Ti2SSe3 [P3m1]
functional: optB88-vdW
density of states within about 0.2 eV of the Fermi level: 0.288 states/eV per atom

cobalt pentlandite (Co9S8), +1.5% equibiaxial strain in (110), other strain components zero
functional: r2SCAN
density of states within about 0.4 eV of the Fermi level: 0.446 states/eV per atom
energy relative to the unstrained cell: 5.708 meV/atom
mean in-plane stress, positive in tension: 4.618 GPa

InGaAl4As6 [#21], biaxially strained by +2.4% in the (001) plane
functional: r2SCAN
electron effective mass: 0.10 m_e

ordered GeS0.5Se0.25Te0.25 [#6]
functional: GW (G₀W₀@PBE)
calculated smallest direct gap: 1.033 eV

TiNiGeSi [#31]
functional: optB88-vdW
formation energy: -0.32 eV/atom

ordered GeZr0.5Ti0.5O3 [#25]
functional: PBEsol
calculated smallest direct gap: 2.049 eV

Co8SiGe3 [Imm2]
functional: PBE
density of states within about 0.4 eV of the Fermi level: 1.107 states/eV per atom

AlGaPAs [Pmc21], +2.4% shear strain between [001] and [010]
functional: GFN1-xTB (tight binding)
energy relative to the unstrained cell: 1.084 meV/atom
shear stress: 0.652 GPa

WMoN2 [P3m1], -1.5% biaxial strain in the (0001) plane
functional: PBEsol
density of states within about 0.2 eV of the Fermi level: 0.628 states/eV per atom
energy relative to the unstrained cell: 7.232 meV/atom
mean in-plane stress, positive in tension: -6.894 GPa

hcp Ru [P63/mmc]
functional: PBE
volume: 13.9 Å³/atom
experiment: volume = 13.57 Å³/atom (diffraction)

cobalt(II,III) sulfide (Co3S4) [#227]
functional: PBEsol
lattice constant a: 9.148 Å
density: 5.293 g/cm³
mean distance to the nearest neighbour: 2.129 Å
shortest distance from Co to its first shell of neighbours: 2.091 Å
longest distance from Co to its first shell of neighbours: 2.225 Å
experiment: a = 9.42 Å (H1_1 (spinel type), diffraction), density = 4.8772 g/cm³ (linnaeite, spinel type, 298 K, X-ray diffraction)

Ga3AlN2As2 [Cmm2]
functional: r2SCAN
density of states within about 0.2 eV of the Fermi level: 0.096 states/eV per atom

metatelluric acid (H2TeO4) [#19]
functional: MACE-MPA-0+D3(BJ) (machine-learned potential)
volume: 12.1 Å³/atom

Mo2N [I41/amd], +0.75% uniaxial strain along [100]
functional: rev-vdW-DF2
calculated band gap: 0.00 eV
experiment: unstrained Mo2N (phase not stated): band gap = 0 eV (a metal, no gap)

ordered Al0.75Ga0.25As [#215], -2.25% equibiaxial strain in (111), other strain components zero
functional: HSE06
calculated smallest direct gap: 1.956 eV
experiment: unstrained Al0.75Ga0.25As (alloy, F-43m): smallest direct gap = 2.42 eV (300 K, Schottky barrier photoresponse)

Ti5C2N3 [#139]
functional: PET-OMat-S (machine-learned potential)
elastic constant C44: 172.6 GPa